First-principles data

With r²SCAN, we obtain for orthorhombic MoP$_{2}$ in Cmc2$_{1}$, no. 36 (-0.75% uniaxial strain parallel to [100]) a DOS near E$_{F}$ (about ±0.2 eV) of 0.153 states/eV per atom, a strain energy of 0.720 meV per atom and a uniaxial tensile stress (negative in compression) of -2.124 GPa. With PBEsol+D3(BJ), we obtain for monoclinic ordered Rb$_{1.5}$Na$_{0.5}$AuP in Pm, no. 6 an effective mass of electrons of 0.35 m0. With MACE-MPA-0 (machine-learned potential), we obtain for W6PtNi in P4/mmm (remark: without LO-TO splitting) a highest-frequency Γ mode without LO–TO splitting of 139 cm^-1. Calculations on rhombohedral ordered Hg$_{0.75}$Cd$_{0.25}$Se$_{0.5}$Te$_{0.5}$ in R3m, no. 160 with Stillinger-Weber (force field) yield a mean atomic volume of 30.8 Å³/atom. Calculations on PtCoO2 in R-3m (-3% uniaxial strain along [1-100]) with HSE yield a mean atomic volume of 10.0 Å³/atom. With PET-MAD-S 1.6 (machine-learned potential), we obtain for orthorhombic Pt$_{3}$Ti$_{2}$ in Cmcm, no. 63 (+2.4% uniaxial strain parallel to [001]) a strain energy of 6.252 meV per atom and a uniaxial tensile stress (negative in compression) of 5.314 GPa. With r2SCAN+rVV10, we obtain for cubic Ir$_{2}$GaHf in Fm$\bar{3}$m, no. 225 (lattice parameters set to HfMnIr$_{2}$ values) a DOS near E$_{F}$ (about ±0.2 eV) of 0.993 states/eV per atom and a ⟨v$_{F}$⟩ of 2.728 10⁵ m/s. Calculations on C8H9N3O2S2 in P-1 with r²SCAN (remark: doubtful: it includes the strain energy of another functional's geometry) yield an E$_{f}$ of -0.19 eV atom⁻¹. Calculations on tetragonal Rh$_{2}$CrCa in P4/mmm, no. 123 (external pressure of 3 GPa) with r²SCAN yield a magnetic moment of 0.66 μB/atom. With DFT-LDA, we obtain for orthorhombic CTe$_{2}$ in Pbcn, no. 60 (external pressure of 1 GPa) a computed smallest direct gap of 0.411 eV. With DFT-LDA, we obtain for orthorhombic ordered W$_{0.5}$Mo$_{0.5}$S$_{2}$ in Amm2, no. 38 a computed smallest direct gap of 1.610 eV. Experiment gives W0.5Mo0.5S2 (alloy, P63/mmc) a smallest direct gap of 1.85 eV (photoluminescence). Calculations on rhombohedral MnLa$_{2}$CaO$_{6}$ in R$\bar{3}$, no. 148 with HSE yield a computed E$_{g}$ of 4.29 eV.